Simulation summary

We ran HSEsol on Ga2MgGeN4 [I-4, No. 82] and found that its calculated widest gap near the Fermi level is 3.220 eV and its calculated gap between filled and empty levels is 3.220 eV.
When an Al dopant on a Sn site in ordered Cd0.5Zn0.5Sn0.5Ge0.5O3 [R3, No. 146] (substitution level 1/4) is calculated with HSE06, the calculated widest gap near the Fermi level is 2.959 eV, the calculated gap between filled and empty levels is 0.000 eV, the net spin moment of the cell is 1 μB and the largest spin moment on one atom is 0.111 μB.
We ran PBEsol+D3(BJ) on a Sb dopant on a Si site (site 2 of 2) in ordered Sn0.25Si0.75O2 [Cmmm, No. 65] (substitution level 1/6) and found that its calculated widest gap near the Fermi level is 1.229 eV and its calculated gap between filled and empty levels is 0.000 eV.
We ran mBJ on a Ba dopant on a K site in tetragonal potassium niobium oxide (substitution level 1/8) and found that its calculated widest gap near the Fermi level is 2.445 eV and its calculated gap between filled and empty levels is 0.000 eV.
When BaZrO3 (Pm-3m) is measured, the band gap is 5.3 eV (cubic perovskite). We ran HSE06@PBE on cubic BZO and found that its calculated widest gap near the Fermi level is 4.987 eV and its calculated gap between filled and empty levels is 4.987 eV.
We ran PBE+D3(BJ) on a Sn dopant on an In site (next to 1 In and 3 S) in ordered In0.75Ga0.25Se0.75S0.25 [P3m1, No. 156] (doped with 8.33% tin, biaxially strained by -2% in the ordered crystal's own (0001) plane) and found that its calculated widest gap near the Fermi level is 0.421 eV and its calculated gap between filled and empty levels is 0.000 eV.
When ordered Sc0.5Al0.5N [P3m1, No. 156] is calculated with B3LYP, the calculated widest gap near the Fermi level is 4.848 eV and the calculated gap between filled and empty levels is 4.848 eV.
When Ga8Se5S3 [P3m1] is calculated with HSE06, the calculated widest gap near the Fermi level is 1.970 eV and the calculated gap between filled and empty levels is 1.970 eV.
We ran PBEsol on a neutral In-on-Al antisite defect (site 1 of 3) in Al3Ga2InN6 [P3m1, No. 156] (36-atom simulation cell) and found that its calculated widest gap near the Fermi level is 0.964 eV and its calculated gap between filled and empty levels is 0.964 eV.
We ran r2SCAN+D4 on MgCd3S4 [Amm2] and found that its calculated widest gap near the Fermi level is 1.919 eV and its calculated gap between filled and empty levels is 1.919 eV.
When ordered In0.5Ga0.375Al0.125N [Cm, No. 8] is calculated with HSE06, the calculated widest gap near the Fermi level is 1.699 eV and the calculated gap between filled and empty levels is 1.699 eV.
When a Ge dopant on an As site (site 1 of 2) in Al3P2As [P1, No. 1] (substitution level 1/4) is calculated with RPBE, the calculated widest gap near the Fermi level is 0.797 eV and the calculated gap between filled and empty levels is 0.000 eV.
We ran PW91 on GaIn2ScO6 [R3, No. 146] and found that its calculated widest gap near the Fermi level is 2.430 eV and its calculated gap between filled and empty levels is 2.430 eV.
We ran r2SCAN+rVV10 on ordered MoS0.75Te1.25 [Cm, No. 8] and found that its calculated widest gap near the Fermi level is 0.621 eV and its calculated gap between filled and empty levels is 0.621 eV.
We ran HSE06 on a neutral O vacancy defect (site 2 of 6) in Zn3CdMg2O6 [P3m1, No. 156] (48-atom simulation cell) and found that its calculated widest gap near the Fermi level is 1.871 eV and its calculated gap between filled and empty levels is 1.871 eV.
When the neutral Ti self-interstitial in TiSiC2 [R3m, No. 160] (28-atom simulation cell) is calculated with PBE (remark: doubtful: the moment doesn't fit the electron count, so bands are partly filled on this k-mesh), the calculated widest gap near the Fermi level is 0.546 eV and the calculated gap between filled and empty levels is 0.000 eV.
We ran LDA on CdPbSe2 [P3m1, No. 156] and found that its calculated widest gap near the Fermi level is 0.601 eV and its calculated gap between filled and empty levels is 0.601 eV.
When a neutral Te vacancy defect (site 2 of 2) in ordered MgSe0.4Te0.6 [C2/m, No. 12] (40-atom simulation cell) is calculated with PBE (remark: doubtful), the calculated widest gap near the Fermi level is 0.728 eV.
When ordered Cs0.75Rb0.25Br0.5I0.5 [R-3m, No. 166] is calculated with PBE, the calculated widest gap near the Fermi level is 3.796 eV and the calculated gap between filled and empty levels is 3.796 eV.
When 2H delafossite copper(I) aluminate is calculated with HSE06, the calculated widest gap near the Fermi level is 3.521 eV and the calculated gap between filled and empty levels is 3.521 eV.
We ran PBEsol on a neutral S vacancy (next to 2 Sn) in SrSnS3 [Pnma] (40-atom cell) and found that its calculated widest gap near the Fermi level is 0.343 eV and its calculated gap between filled and empty levels is 0.343 eV.
As measured, undoped SiO2 (P42/mnm) has an optical gap of 8.75 eV (single crystal, 290 K, optical absorption threshold). We ran SCAN on a neutral H interstitial in stishovite (SiO2) [P42/mnm] (24-atom cell) and found that its calculated widest gap near the Fermi level is 6.236 eV and its calculated gap between filled and empty levels is 0.000 eV.
When Al5Ga2As7 [P1, No. 1] is calculated with revPBE, the calculated widest gap near the Fermi level is 1.616 eV and the calculated gap between filled and empty levels is 1.616 eV.
When a neutral O vacancy defect (site 4 of 8) in Zr2HfGeO8 [Pm, No. 6] (24-atom simulation cell) is calculated with r2SCAN, the calculated widest gap near the Fermi level is 3.859 eV and the calculated gap between filled and empty levels is 3.859 eV.